When C7H6AgF3N2O2 (#2) is calculated with r2SCAN+rVV10, the energy above hull is 250 meV/atom, the cohesive energy is 4.81 eV/atom and the density is 2.45 g/cm³. We ran r2SCAN+U shifted to the HSE06 gap on KNaMnO2 (Cccm) and found that its refractive index at long wavelengths is 1.77, its electronic permittivity is 3.15, its refractive index at 589 nm is 1.83, its birefringence at long wavelengths is 0.020, its birefringence at 589 nm is 0.030 and its onset of direct absorption at 1 per μm is 2.77 eV. When Ca3La3YS8 (#166) is calculated with r2SCAN+rVV10, the states at the Fermi level per eV per atom of its element (Ca 3d) is 0.26, the states at the Fermi level per eV per atom of its element (La 5d) is 0.81, the states at the Fermi level per eV per atom of its element (La 4f) is 0.094, the states at the Fermi level per eV per atom of its element (Y 4d) is 0.25 and the states at the Fermi level per eV per atom of its element (S 3p) is 0.043. We ran r2SCAN+rVV10 on InSnSbS (#160) and found that its nearest neighbours (In–S) is 2.56 Å, its nearest neighbours (Sn–S) is 2.76 Å and its nearest neighbours (In–Sb) is 2.86 Å. We ran r2SCAN meta-GGA on ScVAs (Pnma) and found that its resistivity times mean free path along worst axis is 44.7 ×10⁻¹⁶ Ω m². We ran r2SCAN+U on CrPuO3 (#62) and found that its elastic constant (C44) is 93.4 GPa, its elastic constant (C55) is 113 GPa and its elastic constant (C66) is 103 GPa. We ran r2SCAN meta-GGA on Sr2Pd2Si (#15) and found that its interband ε2 (3 eV) is 6.5 and its interband ε2 (5 eV) is 5.2. When Hf2Zn3Al (Pmm2) is calculated with r2SCAN meta-GGA, the elastic constant (C11) is 201 GPa, the elastic constant (C12) is 79.5 GPa, the elastic constant (C13) is 78.5 GPa, the elastic constant (C22) is 238 GPa, the elastic constant (C23) is 59.0 GPa and the elastic constant (C33) is 241 GPa. We ran r2SCAN+rVV10 on Tl2Ag2TiSe4 (#21) and found that its mean Bader basin volume (Tl) is 31.5 Å³, its mean Bader basin volume (Ag) is 21.9 Å³, its mean Bader basin volume (Ti) is 10.4 Å³ and its mean Bader basin volume (Se) is 31.2 Å³. When Ni5ZnTe (P4/mmm) is calculated with r2SCAN meta-GGA, the mean Bader basin volume (Ni) is 11.8 Å³, the mean Bader basin volume (Zn) is 10.6 Å³ and the mean Bader basin volume (Te) is 20.9 Å³. When CsTlSiTe2S (C2/m) is calculated with r2SCAN+rVV10, the mean electron mass is 0.61 m_e. We ran r2SCAN meta-GGA on K4MgW3O12 (#2) and found that its volume is 17.6 Å³/atom. As measured, K4MgW3O12 (P-1) has a volume of 17.53 Å³/atom (293 K, diffraction). When Ca3Bi2Sb (#193) is calculated with r2SCAN+rVV10, the electrons per atom (filled shells, Sb 5p) is 4.5 and the band centre from the Fermi level (filled shells, Sb 5p) is -1.84 eV. When NiRuIn2 (#123) is calculated with r2SCAN meta-GGA, the width of hyperbolic range is 0.00 eV and the mean interband ε2 from 800 to 2500 nm is 26. We ran r2SCAN meta-GGA on PtInGe (#166) and found that its states at Fermi level with spin-orbit coupling is 0.32 per eV per atom. We ran r2SCAN meta-GGA on Ba3LaAg4 (#6) and found that its mean Bader charge (Ba) is 1.09 e, its mean Bader charge (La) is 1.23 e and its mean Bader charge (Ag) is -1.13 e. We ran r2SCAN shifted to the HSE06 gap on Sm3Re2O9 (#2) and found that its refractive index at 589 nm (at 28° from b) is 2.24, its refractive index at 589 nm (at 36° from c) is 2.57 and its refractive index at 589 nm (at 57° from c) is 2.86. We ran r2SCAN meta-GGA on Y6Ag2Zn (#71) and found that its resistivity times mean free path along worst axis is 40.2 ×10⁻¹⁶ Ω m². When NaAg3Br4 (#121) is calculated with r2SCAN+rVV10, the energy of formation is -0.68 eV/atom. When Mn2RhO6 (#162) is calculated with r2SCAN+U+rVV10, the net moment is 0.56 μB/atom. We ran r2SCAN meta-GGA on NbFe4P2 (#136) and found that its magnetisation is 1.21 T and its spin polarisation at Fermi level is -39 %. When brezinaite (Cr3S4) (C2/m) is calculated with HSE06 hybrid DFT, the mean electron mass is 1.10 m_e. We ran r2SCAN meta-GGA on MnPd12Sb3 (#123) and found that its mean Bader basin volume (Mn) is 11.3 Å³, its mean Bader basin volume (Pd) is 16.0 Å³ and its mean Bader basin volume (Sb) is 17.0 Å³. We ran r2SCAN meta-GGA on Sr3Pd4Sn7 (#12) and found that its volume is 24.1 Å³/atom.